compound	space group	case	functional	remark	ionization potential (IP) [eV]	lab value
mercuric iodide (HgI₂)	-	sheet	DFT-LDA	-	6.57	-
(100) CsGdTe₄ surface	No. 125	6.8 Å film	PBEsol+U+SOC	-	4.61	-
BiSb3S3Te3	-	sheet	DFT-LDA	-	5.35	-
TlInF3	I4/mmm	(100) surface, 8.6 Å film	DFT (r2SCAN)	-	5.82	-
lanthanum(III) selenide (La₂Se₃)	No. 167	(0001) surface plane, 13.0 Å film	DFT (PBEsol)	-	6.54	-
Sr2MnTeO6	I4/m	(100) surface, 5.6 Å film	DFT (r2SCAN)	not the ground state	5.33	-
HfZrS₃Se	No. 12	sheet, 1 layer	HSE06+D3	-	6.65	-
GeS	P3m1	sheet, 5 layers	r2SCAN+rVV10	doubtful: the smearing may have much effect on the result	6.32	GeS (orthorhombic (GeS-type, Pnma)): ionisation energy 5.7 eV (photoemission)